Calculated properties

* NiBi$_3$ [Pnma]: MACE-MPA-0 (machine-learned potential) formation energy from the elements -0.05 eV per atom [expt.: formation enthalpy = -8.001 kJ/mol (298.15 K, solution calorimetry in liquid Bi)]
* Sr2Pt4Zn3Al [P-4m2]: DFT-r2SCAN formation energy from the elements -0.83 eV per atom
* Hf$_2$Mo$_2$C$_3$ [C2/m]: PET-OMat-S (machine-learned potential) formation energy from the elements -0.63 eV per atom
* MgZnO2 [Pna21]: DFT-PBEsol formation energy from the elements -2.11 eV per atom